Computed values

| Crystal | Space group | Case | Method | Remark | Work function φ [eV] | experimental value |
|---|---|---|---|---|---|---|
| Ge1 Mo1 Si1 (100) | Pmn2₁ | 5.0 Å film | LDA | - | 4.86 | - |
| Ti4CN3 | P4/mmm | (110) surface, 4.3 Å film | LDA | - | 3.20 | - |
| eta-AuSn₄ (001) | Ccce | 6.7 Å film | PBE | - | 3.98 | - |
| tetragonal WSi2 | I4/mmm | (101) surface, 14.9 Å film | PBE | - | 5.03 | WSi2 (I4/mmm): work function 4.62 eV |
| MnP-type nickel monosilicide (001) | Pnma | 11.0 Å film | revPBE | - | 4.30 | NiSi (Pnma): work function 4.84 eV |
| body-centered cubic gold (110) | - | 6.9 Å film | r2SCAN | - | 5.19 | Au (fcc, Fm-3m): work function 5.37 eV ((110) face) |
| Heusler TiFe2Sn | Fm-3m | (110) surface, 6.3 Å film | PBE | doubtful | 4.39 | - |
| C2 Hf1 Nb1 (110) | P4/mmm | 9.1 Å film | LDA | - | 3.90 | - |
| Hg2 Mg1 | - | slab cut parallel to the (001) plane, about 14 Å thick (on the ordered crystal's own axes), with Pb for the outermost Hg | revPBE | - | 3.49 | - |
| FePd | R-3m | (11-20) surface, 9.5 Å film | PBE | - | 4.37 | - |
| La1 Lu1 Te6 | - | Se_{Te} (next to 1 La and 4 Lu) in a sheet, under +2.4% of biaxial strain in its plane, 16.7% Se | PBEsol | - | 5.16 | - |
| Co3 Mn1 (111) | Pm-3m | 5.9 Å film | RPBE | doubtful | 4.97 | - |